Calculated properties

We ran HISS on S substituting for O in CaLa2O4 in Fd-3m (1 in 32) and found that its calculated widest gap near the Fermi level is 4.989 eV and its calculated gap between filled and empty levels is 4.989 eV.
We ran r2SCAN on Ge-site Be in Ag₂GeS₃ in Cm (1 out of 6) and found that its calculated widest gap near the Fermi level is 0.990 eV and its calculated gap between filled and empty levels is 0.000 eV. Experimentally, undoped Ag2GeS3 (Cmc21) has a band gap of 2.04 eV (powder, UV-vis diffuse reflectance).
When a neutral Ga antisite on the Sc site (site 1 of 2) in ScGaO₃ in R3 (40-site supercell) is calculated with DSH, the calculated widest gap near the Fermi level is 6.888 eV and the calculated gap between filled and empty levels is 6.888 eV.
We ran DD-PBE0 on Nb-site Pt in strontium aluminum niobate in Fm3̄m (1 out of 4) and found that its calculated widest gap near the Fermi level is 2.935 eV, its calculated gap between filled and empty levels is 1.286 eV, its net spin moment of the cell is 1 μB and its largest spin moment on one atom is 0.438 μB.
We ran HSE06 on S-site Sb (site 3 of 7) in Cd₄HgZn₂S₇ in Cm (1 out of 21) (remark: doubtful) and found that its calculated widest gap near the Fermi level is 0.919 eV.
We ran LDA on HSbS₂ in P1̄ and found that its calculated widest gap near the Fermi level is 1.096 eV and its calculated gap between filled and empty levels is 1.096 eV.
When Zn-site Hf in zinc telluride (12.5% Hf doping) is calculated with HSE06 (remark: doubtful: the moment doesn't fit the electron count, so bands are partly filled on this k-mesh), the calculated widest gap near the Fermi level is 1.366 eV, the calculated gap between filled and empty levels is 0.000 eV, the net spin moment of the cell is 1.748 μB and the largest spin moment on one atom is 0.952 μB. In experiments on undoped ZnTe (F-43m), the band gap is 2.26 eV (bulk).
When Ag-site Sb in AgNCO in P2₁/m (1 out of 8) is calculated with HSE06+D3(BJ), the calculated widest gap near the Fermi level is 1.391 eV, the calculated gap between filled and empty levels is 1.245 eV, the net spin moment of the cell is 2 μB and the largest spin moment on one atom is 0.504 μB.
We ran HSE06+D3(BJ) on Hf-site vanadium in HfSnPt₂Se₈ in P2/m (1 out of 4) and found that its calculated widest gap near the Fermi level is 0.476 eV and its largest spin moment on one atom is 1.948 μB.
When RbLaMo2O8 in P4/nnc is calculated with HSE06, the calculated widest gap near the Fermi level is 5.547 eV and the calculated gap between filled and empty levels is 5.547 eV.
We ran GW (G₀W₀@r²SCAN) on tribarium silicate in I4/mcm and found that its calculated widest gap near the Fermi level is 5.072 eV and its calculated gap between filled and empty levels is 5.072 eV.
We ran DD-r²SCANH on HgZn₅S₄Te₂ in R3 and found that its calculated widest gap near the Fermi level is 1.845 eV and its calculated gap between filled and empty levels is 1.845 eV.